NbTiBa2O6 (No. 123) by PBEsol → compression modulus 180 GPa
PdPtSi2 (No. 11) by PBE → average volume per atom 15.3 Å^3/atom
BeZnSTe (Cm), (010) surface, 3.9 Å film by HSE06@PBE → electron affinity χ 2.48 eV
HfZrO4 (No. 11), (010)-oriented surface, 6.9 Å thick by PBE → IP 6.82 eV
PtSnSe4, ultrathin sheet by PBEsol → computed E_g 0.81 eV
Nb2Ti2CN3 (No. 139), phosphorus substitutional on nitrogen (next to 2 Nb and 4 Ti), sublattice concentration 1/12 by SevenNet-l3i5 (machine-learned potential) → ΔE_sub 2.03 eV
ZnSiO3 (No. 155) by PBEsol → cell parameter a 4.916 angstrom, length of lattice vector c 12.77 angstrom
NiTeSe (No. 156), cobalt substitutional on nickel, sublattice concentration 1/9 by rSCAN (remark: doubtful: it includes the strain energy of another functional's geometry) → ΔE_sub 0.02 eV
chalcopyrite SnCdAs2, (110)-oriented surface, 6.5 Å thick by PBEsol → surface formation energy 0.57 J m⁻²
Fe3Al (Fm-3m), Si substituting for Al, 1 in 8 by PET-OMat-S (machine-learned potential) → ΔE_sub -0.53 eV
Sb4SeS5, ultrathin sheet by PBEsol+D3(BJ) (remark: doubtful) → electron affinity χ 4.56 eV
WZ AlAs, oxygen substitutional on arsenic, sublattice concentration 1/24 by HSE06 (remark: doubtful) → net spin magnetisation per cell 1 Bohr magnetons
Sn3Ge3N8 (No. 146), neutral germanium vacancy, 28 atoms per supercell by PBE → average outward relaxation of the first-neighbor shell around the defect 0.274 angstrom, largest displacement magnitude among host-lattice atoms 0.611 angstrom
NiCoSi4 (No. 166), (11-20)-oriented surface, 3.8 Å thick by revPBE (remark: doubtful) → electronic DOS in a window of about ±0.2 eV centered on the Fermi energy 0.503 states/eV per atom
Zr2CN (P4/mmm), (110) surface, 9.3 Å film by RPBE (remark: doubtful: it includes the strain energy of another functional's geometry) → surface formation energy 1.20 J m⁻²
beta-InSe, ultrathin sheet, layer count 1 by PBE+D3 → electron affinity χ 4.23 eV [lab value: InSe (layered, R3m): electron affinity 4.45 eV (few layers)]
NiCoO2 (R-3m), Bi substituting for Co, 1 in 7 by PBEsol → electronic DOS in a window of about ±0.4 eV centered on the Fermi energy 0.635 states/eV per atom, spin polarisation near the Fermi level -14.78 %, net spin magnetisation per cell 2.505 Bohr magnetons, largest local spin magnetic moment μ_spin 0.495 Bohr magnetons
In2GaSeS3 (P3m1), sheet, 1 layer by rev-vdW-DF2 → E_form -0.51 eV per atom
M-type LuTaO4 (C2/c), neutral Ta vacancy, 24-atom cell by PBEsol → net spin magnetisation per cell 5 Bohr magnetons, largest local spin magnetic moment μ_spin 1.070 Bohr magnetons
GaIn2AlO6 (No. 187), neutral aluminum-on-gallium antisite, 40 atoms per supercell by HSE06@PBE → computed largest energy gap near the Fermi level 3.281 eV, computed ε(lowest unoccupied) − ε(highest occupied) 3.281 eV
VInC2 (No. 160), (11-20)-oriented surface, 10.2 Å thick by HSEsol → IP 4.55 eV
CuLiBr2 (No. 115), ultrathin sheet, 2-layer-thick film by PBE+D3(BJ) → avg. NN distance r_NN 2.481 angstrom, vertical height h between the lowest and highest atoms 8.183 angstrom, average spacing between neighboring layers 5.320 angstrom
Bi3SbSe2Te4 (Cm), sheet, 2 layers by PBE+D3(BJ) → avg. NN distance r_NN 2.981 angstrom, vertical height h between the lowest and highest atoms 17.30 angstrom, average spacing between neighboring layers 9.903 angstrom
ReMoS4 (No. 8), ultrathin sheet, layer count 1 by LDA → electron work function 4.78 eV
CdI2-type HfSe2 by HSE06@PBE → computed E_g 1.04 eV [lab value: band gap 1.1 eV]
cotunnite (PbCl2) (Pnma), neutral Cl vacancy (3-fold site), 24-atom cell by PBEsol → average outward relaxation of the first-neighbor shell around the defect -0.103 angstrom, largest displacement magnitude among host-lattice atoms 0.714 angstrom
LaBiAl2O6 (I-42m) by HSE06@PBE → computed largest energy gap near the Fermi level 3.910 eV, computed ε(lowest unoccupied) − ε(highest occupied) 3.910 eV
Al4GeO8 (No. 12), (001)-oriented surface, 22.7 Å thick by PBEsol → electron affinity χ 4.55 eV
WMoO6 (No. 99), niobium substitutional on molybdenum, sublattice concentration 1/4 by LAK (remark: doubtful: it includes the strain energy of another functional's geometry) → ΔE_sub -0.22 eV
Sb4SeTe5 (No. 8), (010)-oriented surface, 6.3 Å thick by PBE → surface formation energy 0.25 J m⁻²
Ge, (110)-oriented surface, d_slab = 4.0 Å, hydrogen termination by PBEsol → surface energy referenced to the bulk and molecular H2 0.350 J m⁻²
TiZrSi4 (No. 38), (010)-oriented surface, 7.1 Å thick by LDA → computed E_g 0.00 eV